Crystal; Space group; System; Theory; Remark; Result; experiment
LaCo; P6_3/mmc, #194; (0001) in-plane biaxial strain of -1%; HLE17; doubtful; net magnetic moment 0.11 μB/atom; -
Hf2MoCo6Al3; P4/mmm, #123; (001) in-plane biaxial strain of +2.4%; PBEsol+DMFT; -; "largest lasting moment of a d shell in the paramagnet 0.678 μB; largest instantaneous moment of a d shell 1.814 μB; mass enhancement of the quasiparticles 1.749"; -
La2NTeF; C2/m, #12; -; HSE06; -; calculated band gap 2.31 eV; -
Sn5C4O; Immm, #71; -; PBEsol; -; "density of states within about 0.2 eV of the Fermi level 0.136 states/eV per atom; shear modulus (Hill average) 92.23 GPa; Young's modulus (Hill average) 228.8 GPa; Poisson's ratio (Hill average) 0.240; longitudinal speed of sound in a polycrystal 5.825 km/s; transverse speed of sound in a polycrystal 3.405 km/s"; -
ordered Mg0.5Hg0.5GeP2; I-4, #82; -2.4% [001] uniaxial strain; PBEsol; -; mean electron effective mass 0.11 m_e; -
Pt6Ni5Si; Cmmm, #65; -; r²SCAN; -; net magnetic moment 0.46 μB/atom; -
BaInGaO4; Imma, #74; -; HSE06; -; volume 14.6 Å³/atom; -
strontium metaplumbate (SrPbO3); R-3c, #167; at the lattice parameters of SrTiO3; HISS; -; calculated band gap 3.50 eV; unstrained SrPbO3 (Pnma): band gap 1.76 eV (optical)
ordered Al0.25Ga0.75SnTe; Pm, #6; -; BEEF-vdW; doubtful: it includes the strain energy of another functional's geometry; formation energy -0.16 eV/atom; -
cubic zinc monosulfide; -; -; PBEsol+D3(BJ); -; calculated band gap 2.21 eV; band gap 3.6 eV (β, 0 K)
Sr3Ru2O7; I4/mmm; +5.4% shear strain between [110] and [001]; r²SCAN; -; net magnetic moment 0.34 μB/atom; -
ScGaAlN3; P3m1; +3.6% shear strain between [0001] and [11-20]; PBEsol; -; calculated band gap 1.17 eV; -
BaPdS2; Cmcm, #63; (001) in-plane biaxial strain of -3%; PBEsol+DMFT; -; "largest lasting moment of a d shell in the paramagnet 0.014 μB; largest instantaneous moment of a d shell 0.790 μB"; -
C4H5AsO4S; P-1, #2; -; BEEF-vdW; -; calculated band gap 2.67 eV; -
B11 TiAu; P4/nmm; +2% biaxial strain in the (001) plane; BEEF-vdW; -; volume 17.7 Å³/atom; unstrained TiAu (Pm-3m): volume 17.23 Å³/atom (diffraction)
BaScB2O6; R-3, #148; +2% [1-100] uniaxial strain; r²SCAN; -; volume 13.2 Å³/atom; -
Cd3PbSeTe3; P3m1, #156; -; PBEsol; -; formation energy -0.33 eV/atom; -
ordered YFe4Si0.5Ge0.5; Immm, #71; -; r²SCAN; -; net magnetic moment 1.46 μB/atom; -
CoPt2Ni9; P-3m1, #164; (0001) in-plane biaxial strain of +1%; PBEsol+DMFT; -; "largest lasting moment of a d shell in the paramagnet 1.625 μB; largest instantaneous moment of a d shell 1.890 μB; mass enhancement of the quasiparticles 3.014"; -
CaTaNO2; I4/mcm, #140; -; LDA; -; hole mass (harmonic mean over directions) 0.407 m_e; -
scandium monobismuthide (ScBi); Pm-3m, #221; -; PBEsol; -; density of states within about 0.2 eV of the Fermi level 1.479 states/eV per atom; -
B2 PdCu; -; -; mBEEF; doubtful: the average over energy may be far from the value at the Fermi level itself, and can even change the other way; density of states within about 0.2 eV of the Fermi level 0.963 states/eV per atom; -
ordered Cs0.25K0.25Na0.5HgP; I4mm, #107; -; r²SCAN; -; formation energy -0.15 eV/atom; -
Cd2Be2SeTe3; P3m1; -; PBEsol; -; calculated band gap 0.72 eV; -